Calculated properties

We ran r²SCAN on Ga8Cu3Ba3 (space group #71) and found that its theoretical energy band gap is 0.00 eV.
When Rh3Bi2As2 (space group P21/c) is calculated with r²SCAN, the formation energy is -0.34 eV atom⁻¹.
When ordered AuBSe0.5S1.5 (space group #5) is calculated with r²SCAN, the electron effective mass at 7° from the c axis is 0.24 m_0, the CB effective mass me* at 7° from the a* direction is 0.34 m_0 and the conduction-band effective mass along b is 0.36 m_0.
When Pt2CaSi2 (space group #139) is calculated with r²SCAN, the density of states at the Fermi energy including spin-orbit interaction is 0.48 per eV per atom and the E_coh (SOC) is 5.28 eV atom⁻¹.
When A15 triniobium aluminide (space group #223) is calculated with r²SCAN, the interband contribution to ε2 at 0.5 eV is 97, the interband contribution to ε2 at 0.75 eV is 51, the interband contribution to ε2 at 1 eV is 31, the interband contribution to ε2 at 1.25 eV is 34, the interband contribution to ε2 at 1.5 eV is 29 and the interband contribution to ε2 at 2 eV is 28.
We ran r²SCAN on Na3SbO3 (space group I-43m) and found that its average Bader volume of Na is 8.6 Å^3, its average Bader volume of Sb is 25.0 Å^3 and its average Bader volume of O is 18.3 Å^3.
When IrRu2LaB2 (space group #65) is calculated with r²SCAN, the density of states at the Fermi energy including spin-orbit interaction is 0.52 per eV per atom and the E_coh (SOC) is 6.37 eV atom⁻¹.
We ran r²SCAN on barium cyanamide (space group #166) and found that its rate of change of the band gap with pressure is 37.4 meV/GPa, its theoretical band-gap deformation potential dE_g/d ln V is -1.89 eV, its theoretical volume deformation potential of the minimum direct band gap is -3.46 eV and its bulk modulus B is 50.5 GPa. When BaCN2 (tetragonal, I4/mcm) is measured, the bulk modulus is 69 GPa (powder, 300 K, high-pressure synchrotron X-ray diffraction in diamond anvil cell).